Simulation summary

We ran TPSS on ordered Sr0.5Ca0.5Pd4Sn2 (No. 97) and found that its density of states within about 0.4 eV of the Fermi level is 0.418 states/eV per atom.
When PbAlFe (No. 107) is calculated with SCAN, the calculated band gap is 0.00 eV.
In experiments on Ca3V2O8 (R3c), the density is 3.177 g/cm³ (X-ray density). We ran DFT (PBEsol) on Ca3V2O8 (C2) and found that its density is 3.561 g/cm³, its mean distance to the nearest neighbour is 1.844 Å, its lattice constant a is 9.613 Å, its lattice constant b is 5.416 Å, its lattice constant c is 6.993 Å and its β of the conventional cell is 116.3 °.
When AlCr4N3 (No. 194) is calculated with MACE-MPA-0 (machine-learned potential), the shear modulus (Hill average) is 84.48 GPa, the Young's modulus (Hill average) is 214.0 GPa, the elastic constant C11 is 248.1 GPa, the elastic constant C12 is 82.13 GPa, the elastic constant C13 is 111.4 GPa and the elastic constant C33 is 275.6 GPa.
We ran DFT (PBEsol) on LaMoN3 (P21/m) (+2% biaxial strain in the (001) plane, other dimensions held) and found that its hole mass (harmonic mean over directions) is 1.332 m_e, its energy relative to the unstrained cell is 11.94 meV/atom and its mean in-plane stress, positive in tension is 5.644 GPa.
When HfO (hafnium(II) oxide) (No. 189) (-2% [11-20] uniaxial strain) is calculated with DFT (PBEsol), the density of states within about 0.2 eV of the Fermi level is 0.029 states/eV per atom, the energy relative to the unstrained cell is 4.969 meV/atom and the uniaxial stress, positive in tension is -6.503 GPa.
When K2SBr3F3 (No. 42) is calculated with SevenNet-0 (machine-learned potential) (remark: doubtful: it relaxed to a cell whose proportions differ from the given one's by over 8%), the formation energy is -1.45 eV/atom.
When Ni5Pt2Fe2 (No. 12) is calculated with DFT (PBEsol), the volume is 11.8 Å³/atom.
When C2Si3 (Imma) (at 1.5 GPa) is calculated with GFN1-xTB (tight binding) (remark: doubtful: it relaxed to a cell whose proportions differ from the given one's by over 8%), the volume is 13.4 Å³/atom.
We ran r2SCAN meta-GGA on NiNbGe (No. 62) (+2% isotropic strain within the (001) plane) and found that its volume is 14.4 Å³/atom.
Experiment gives VS (P63/mmc) a volume of 14.21 Å³/atom (diffraction). When VS (vanadium(II) sulfide) (No. 63) is calculated with PET-OMat-S (machine-learned potential), the volume is 13.3 Å³/atom.
We ran HSE12 on CsAuSe2 (P4/mbm) and found that its calculated smallest direct gap is 2.459 eV.
We ran HSE06 hybrid DFT on Al4Ta2Zr (No. 139) and found that its calculated band gap is 0.00 eV.
When GaB4As3PSb (No. 1) (under an applied pressure of 12 GPa) is calculated with DFT (PBEsol) (remark: doubtful), the mean electron effective mass is 0.29 m_e.
When CrCo3S6 (R-3) is calculated with MACE-MPA-0 (machine-learned potential) (remark: without LO-TO splitting), the highest zone-center phonon frequency is 327 cm-1.
We ran DFT (PBEsol) on CoTaNbSb3 (I212121) and found that its formation energy is -0.10 eV/atom.
When ordered Hg0.2Zn0.8S0.2Se0.8 (No. 160) is calculated with DFT-LDA (remark: doubtful: it includes the strain energy of another functional's geometry), the formation energy is -0.50 eV/atom.
When ordered Ba0.5Ca0.5RuO3 (No. 31) is calculated with MGGAC, the density of states within about 0.4 eV of the Fermi level is 0.831 states/eV per atom.
We ran GFN1-xTB (tight binding) on ordered Sn0.125Si0.875 (No. 166) (in the GeSi7 lattice) and found that its density of states within about 0.4 eV of the Fermi level is 0.243 states/eV per atom.
When BeZnSnGeP4 (Aem2) is calculated with DFT (PBEsol) (remark: doubtful: it relaxed to a cell whose proportions differ from the given one's by over 8%), the mean electron effective mass is 0.24 m_e.
We ran DFT (PBEsol) on Cr3Rh13 (Amm2) (at 16 GPa) (remark: doubtful) and found that its net magnetic moment is 0.03 μB/atom.
When Mo3C2 (No. 63) (in the Fe3C2 lattice) is calculated with DFT (PBEsol), the bulk modulus is 1018 GPa.
We ran DFT (PBEsol) on AlPt (No. 166) and found that its elastic constant C13 is 139.7 GPa, its elastic constant C33 is 394.2 GPa, its elastic constant C44 is 76.73 GPa, its Poisson's ratio (Hill average) is 0.354, its longitudinal speed of sound in a polycrystal is 4.675 km/s and its transverse speed of sound in a polycrystal is 2.224 km/s.
When ordered Ta2.5Nb2.5Mn (No. 25) (ordering with Pmm2 symmetry, 52% of pairs unlike) is calculated with DFT-LDA, the calculated band gap is 0.00 eV.
We ran DFT (PBEsol) on IrTi2 (No. 140) (in the Zr2Ir lattice) and found that its density of states within about 0.2 eV of the Fermi level is 1.317 states/eV per atom.
When GaPtCr (No. 156) is calculated with DFT-LDA, the density of states within about 0.2 eV of the Fermi level is 0.757 states/eV per atom, the spin polarisation near the Fermi level is 18.29 % and the largest spin moment on one atom is 3.138 μB.
We ran BEEF-vdW on Mo3Ti (No. 71) and found that its density of states within about 0.2 eV of the Fermi level is 0.709 states/eV per atom.
When MnFeCoNi (Pmmm) is calculated with WC (remark: doubtful: it includes the strain energy of another functional's geometry), the formation energy is 0.01 eV/atom.
We ran HSE06 hybrid DFT on AlZn4Zr5 (No. 123) (remark: doubtful: it relaxed to a cell whose proportions differ from the given one's by over 8%) and found that its formation energy is -0.32 eV/atom.
Experiment gives MoAs2 (C2/m) at ambient pressure a band gap of 0 eV (a metal, no gap). When MoAs2 (molybdenum diarsenide) (No. 36) (under an applied pressure of 3 GPa) is calculated with SCAN, the calculated band gap is 0.00 eV.
We ran r2SCAN meta-GGA on C6H16Al2Cl4N2 (No. 2) (+0.5% [010] uniaxial strain) and found that its calculated band gap is 6.11 eV.
We ran DFT (PBEsol) on Sn2CaTe3 (No. 164) and found that its volume is 31.4 Å³/atom.